Experimentally, InSe (phase not stated) has a band gap of 1.19 eV (single crystal, 293 K). Within hybrid DFT (HSE06), InSe (Pnnm, No. 58) is found to have a calculated band gap of 1.80 eV.
When unstrained Au3Cu (ordered L1_2, Pm-3m) is measured, the band gap is 0 eV (metallic, no gap). Within mBEEF, Au3Cu (Pm-3m, No. 221) (+1% equibiaxial strain in (110)) is found to have a calculated band gap of 0.00 eV.
Within HSE12s, NbSn2PtSe8 (P2/m, No. 10) (keeping the NbSn2PtS8 lattice) is found to have a calculated band gap of 0.00 eV.
In6AsSb5 (Pmm2, No. 25) was studied in hybrid DFT (HSE06), where its calculated band gap equals 0.17 eV.
In experiments on AgAlTe2 (I-42d), the band gap is 2.3 eV. chalcopyrite AgAlTe2 was studied in B1WC, where its calculated band gap equals 2.01 eV.
Within hybrid DFT (HSE06), BaNi3 (R-3m, No. 166) (+2% uniaxial deformation along [0001]) is found to have a calculated band gap of 0.00 eV.
When Si (diamond, Fd-3m) is measured, the band gap is 1.11 eV (298 K). Within LAK, Si (C2/m, No. 12) is found to have a calculated band gap of 0.70 eV.
Mg2Cd3S5 (R3m) was studied in DFT (r2SCAN), where its calculated band gap equals 2.15 eV.
Within HISS, Ti5Al2 (C2/m, No. 12) (at 12 GPa) is found to have a calculated band gap of 0.00 eV.
Experiment gives ZnO (hexagonal) a band gap of 3.2 eV (300 K, direct). ZnO (P3m1, No. 156) was studied in WC, where its calculated band gap equals 0.60 eV.
Within WC+SOC, TiNbGa6 (P4/mmm, No. 123) is found to have a calculated band gap of 0.00 eV.
Within PBEsol+D3(BJ), InAl5P6 (R3, No. 146) is found to have a calculated band gap of 1.73 eV.
CaIr2SiP (I4mm, No. 107) (keeping the CaCo2SiP lattice) was studied in optB88-vdW, where its calculated band gap equals 0.00 eV.
Within DD-r2SCANH, In2AlGaP3As (Cm, No. 8) (+0.5% equibiaxial strain in (010)) is found to have a calculated band gap of 1.82 eV.
Within rVV10, Al2AsPSe8 (C2, No. 5) is found to have a calculated band gap of 0.41 eV.
Within hybrid DFT (HSE06), NaBeSb (P63/mmc) is found to have a calculated band gap of 1.48 eV.